DFT results

Crystal; Symmetry; Case; experiment; Theory; Remark; Result
TaW2Mo; Immm; -; -; HSE; -; "average DOS within approximately ±0.2 eV of the Fermi level 0.317 states/eV per atom; average Fermi velocity 8.529 10⁵ m/s; shear modulus (VRH average) 130.2 GPa; E_VRH 339.7 GPa; Poisson's ratio (Hill) 0.305; polycrystalline longitudinal sound velocity 5.289 km/s"
RhAl3; #223; -; -; WC; -; average DOS within approximately ±0.2 eV of the Fermi level 0.172 states/eV per atom
Zr4CN3; #164; -; -; r2SCAN-L; -; average DOS within approximately ±0.2 eV of the Fermi level 0.275 states/eV per atom
MoPt2; #227; -; -; r²SCAN; doubtful; average DOS within approximately ±0.2 eV of the Fermi level 0.428 states/eV per atom
ZrNbGaC; P63mc; -; -; HSEsol+SOC; -; average DOS within approximately ±0.2 eV of the Fermi level 0.231 states/eV per atom
CuAl2-type Fe2B; -; -; ordered moment 1.9 μB (tetragonal CuAl2-type, for Fe); PBEsol+SOC; -; "average DOS within approximately ±0.2 eV of the Fermi level 0.785 states/eV per atom; largest local magnetic moment (spin contribution) 1.904 Bohr magnetons; magnitude of the largest atomic orbital magnetic moment 0.047 Bohr magnetons"
Y2CoRu3P4; #21; -; -; r²SCAN; -; average DOS within approximately ±0.2 eV of the Fermi level 0.461 states/eV per atom
SrLaCdIn; #216; -; -; r²SCAN; -; "average DOS within approximately ±0.2 eV of the Fermi level 0.577 states/eV per atom; average Fermi velocity 4.044 10⁵ m/s; Drude ħω_p (rms average over x, y and z) 3.149 eV; bulk resistivity × MFP, directional mean 26.98 10⁻¹⁶ Ω m²"
CaGa3Al; #107; -; -; OFR2; -; average DOS within approximately ±0.2 eV of the Fermi level 0.183 states/eV per atom
ZnSbAs2; #8; on the lattice of SnSbAs2; -; HISS; doubtful: a control may not isolate what it is meant to, or may not be quite as described; "average DOS within approximately ±0.2 eV of the Fermi level 0.300 states/eV per atom; average Fermi velocity 7.068 10⁵ m/s"
CdTi5; #187; at 10 GPa; -; r²SCAN; -; average DOS within approximately ±0.2 eV of the Fermi level 0.749 states/eV per atom
WMoPt4; #123; +0.8% uniaxial strain along [001]; -; OFR2; -; "average DOS within approximately ±0.2 eV of the Fermi level 0.682 states/eV per atom; ΔE vs. the undeformed cell 0.871 meV/atom; σ (uniaxial, tension positive) 2.376 GPa"
NbRu3Si4; #146; -; -; BEEF-vdW; -; average DOS within approximately ±0.2 eV of the Fermi level 0.557 states/eV per atom
Sc3Pt2Au; P4/mmm; -; -; GGA-PBEsol; -; average DOS within approximately ±0.2 eV of the Fermi level 0.650 states/eV per atom
CdSnZn2Te4; #12; +3% biaxial strain in the (010) plane; -; r2SCAN+SOC; -; average DOS within approximately ±0.2 eV of the Fermi level 0.157 states/eV per atom
Ba3Si5; P-62m; on the lattice of Sr3Si5; -; r²SCAN; -; average DOS within approximately ±0.2 eV of the Fermi level 0.328 states/eV per atom